First-principles data

Crystal	Space group	System	Method	Remark	Result	observed
monoclinic lead sesquioxide	P2_1/c, monoclinic	based on the r2SCAN crystal structure	CAM-B3LYP	-	calculated band-gap energy 4.64 eV	-
monoclinic NbS2Cl2	C2/m, monoclinic	-	PBE0	it relaxed far from the starting structure	calculated band-gap energy 3.42 eV	band gap 1.89 eV (single crystal, 298 K, indirect, optical absorption)
YCrO4	I41/amd	-	vdW-DF-cx	-	calculated band-gap energy 0.00 eV	-
pyrite-type PtSb2	Pa-3	-	r2SCAN	-	V/N 22.9 Å³/atom	volume 22.28 Å³/atom (diffraction)
T′-neodymium cuprate	I4/mmm, tetragonal	-	HSE06	-	V/N 13.6 Å³/atom	volume 13.45 Å³/atom (20 K, diffraction)
calcite-type iron borate	-	-	vdW-DF3-opt2	in its own antiferromagnetic order	total magnetic moment per atom 0.00 μ_B/atom	-
zincochromite (zinc chromite)	-	-	r²SCAN+D4	-	enthalpy of formation -2.34 eV per atom	formation enthalpy -1550 kJ/mol (298 K, thermochemical tables)
Mg2Pb	Fm-3m	-	PBE0	-	lattice parameter along the a axis 6.828 Å	a = 6.81 Å (anti-fluorite, 298 K)
orthorhombic Sr4V2O4(Se2O5)(SeO3)4	Fdd2, orthorhombic	-	r²SCAN+D4	-	enthalpy of formation -1.96 eV per atom	-
YbIn3	Pm-3m	-	optB86b-vdW	-	lattice parameter along the a axis 4.601 Å	a = 4.611 Å (diffraction)
NaI	Fm-3m	-	r2SCAN	-	cohesive energy E_coh 2.65 eV per atom	cohesive energy 518 kJ/mol (heats of formation)
rhombohedral antimony	R-3m, rhombohedral	-	LAK	it relaxed far from the starting structure	V/N 37.5 Å³/atom	volume 30.20 Å³/atom (diffraction)
chalcopyrite TlCuSe2	-	-	SCAN	-	V/N 25.4 Å³/atom	volume 24.81 Å³/atom (diffraction)
Heusler Ni2VSn	Fm-3m, cubic	-	optB86b-vdW	-	spin moment at the V site 1.00 Bohr magnetons	-
tetragonal vanadyl molybdate	P4/n, tetragonal	-	r2SCAN	-	enthalpy of formation -2.32 eV per atom	-
trigonal Pd2In3	P-3m1, trigonal	-	LDA	-	enthalpy of formation -0.52 eV per atom	formation enthalpy -285 kJ/mol (at 300 K, by direct drop calorimetry)
orthorhombic lithium thiogallate	Pna2_1, orthorhombic	based on the r2SCAN crystal structure	TASK	-	calculated E_g (direct) 4.67 eV	band gap 4.15 eV (orthorhombic Pna21, single crystal, optical absorption)
Hg3AsS4Br	P63mc	-	PBE0	-	V/N 27.2 Å³/atom	-
hexagonal sodium beta-alumina	P6_3/mmc, hexagonal	-	PBE	-	V/N 10.9 Å³/atom	volume 10.53 Å³/atom (diffraction)
orthorhombic KIn(TeO3)2	Pnma, orthorhombic	based on the r2SCAN crystal structure	G₀W₀@r²SCAN, plus r²SCAN's shift by spin-orbit coupling	-	calculated E_g (direct) 5.02 eV	-
half-Heusler HfCoSb	-	-	LDA	-	V/N 17.5 Å³/atom	-
chalcopyrite copper gallium telluride	I-42d, tetragonal	r2SCAN+rVV10 optimized structure	AFQMC, under hydrostatic pressure	in a supercell of 8 atoms, carried to the infinite crystal by the RPA	bulk modulus B 58 GPa	bulk modulus 44 GPa (chalcopyrite)
zinc-blende ZnTe	-	-	PBE+D3	-	bulk modulus B 49 GPa	bulk modulus 50.6 GPa (zinc blende (ZnTe-I), powder, high-pressure XRD)
trigonal ZrSeS	P3m1, trigonal	r2SCAN+rVV10 optimized structure	G₀W₀@r²SCAN, plus r²SCAN's shift by spin-orbit coupling	-	calculated band-gap energy 1.46 eV	ZrSeS (P-3m1): band gap 1.46 eV (single crystal, n-type, approximate)